Calculated properties

1. Cu4LaGeP2 (space group P4/nmm, No. 129): DFT-r2SCAN average volume per atom 16 Å³/atom
2. BaTeO3 (space group P21/c, No. 14): r²SCAN+rVV10 average volume per atom 18 Å³/atom [experimental value: BaTeO3 (P21/m): volume 18.76 Å³/atom (diffraction)]
3. GdAcO3 (space group Pnma): DFT-r2SCAN average volume per atom 17 Å³/atom
4. Ga5Ag7La (space group Imm2, No. 44): DFT-r2SCAN average volume per atom 18 Å³/atom